## TiNbO4 in Imm2
PBE results
ρ_calc: 3.069 g/cm3
⟨dNN⟩: 1.906 Å
cell length a: 3.947 Å
b-axis length: 6.176 Å
cell length c: 9.092 Å
⟨d⟩ from the Ti site to its 5 NNs: 1.953 Å

## HfZrSe₄ in C2/m, (100) biaxial strain, ε∥ = +1.5%, ε⊥ = 0
r2SCAN+rVV10 results
calculated direct band gap: 0.747 eV

## InAl2GaAs3Sb in Cm, Cm order with 46% unlike pairs
HSE06 results
remark: doubtful: it includes the strain energy of another functional's geometry
relative energy vs. the Cm ordering with 54% heteroatomic pairs: 0.149 meV atom⁻¹

## Sc₃Al₂GaN₆ in Pmm2
HSE06 results
calculated band gap: 2.1 eV

## LaAu in Pm-3m
r2SCAN+rVV10 results
mean density of states in a window of roughly ±0.2 eV centred on EF: 0.794 states/eV per atom
Fermi-surface average of vF: 6.116 10⁵ m/s

## ZrTi₃Nb₂N₆ in P4/mmm, uniaxial strain ∥ [100]: +3%
PET-MAD-S 1.6 (machine-learned potential) results
energy relative to the unstrained structure: 7.683 meV atom⁻¹
applied uniaxial stress (σ > 0 for tension): 7.752 GPa

## Li6LaYBi4 in P2/m
SevenNet-0+D3(BJ) (machine-learned potential) results
E_f: -0.7 eV per atom

## PtAs2O6 in P-31m
PBEsol results
V/N: 11 A^3/atom

## La₂NiVO₆ in P4/mmm
PBEsol results
remark: doubtful
magnetization M: 0.1 μB per atom

## Ti₂TaMoSi₄ in Pmm2
PBE results
cell length a: 3.029 Å
b-axis length: 8.135 Å
cell length c: 4.913 Å
ρ_calc: 6.653 g/cm3
⟨dNN⟩: 2.621 Å
minimum first-shell coordination distance d_min of Ta: 2.675 Å

## Nb₂AsP in Pc, uniaxial strain ∥ [100]: -1.5%
r2SCAN results
calculated band gap: 0.0 eV

## W₃MoS₂Se₆ in Pm, uniaxial strain ∥ [010]: +1.5%
HSE06@PBE results
calculated band gap: 1.3 eV

## marcasite FeS₂
PET-OMat-S (machine-learned potential) results
remark: without LO-TO splitting
maximum zone-center phonon frequency (no LO-TO splitting): 451 1/cm
measured: highest zone-centre phonon = 455 cm⁻¹ (Raman scattering)

## Mg4CdZnO6 in P-3m1
PBE results
calculated band gap: 1.9 eV

## 1T-HfSe₂
PBE+D3(BJ) results
V/N: 24 A^3/atom

## PbSnPCl in R3m
revTPSS results
remark: doubtful: it includes the strain energy of another functional's geometry
E_f: -0.4 eV per atom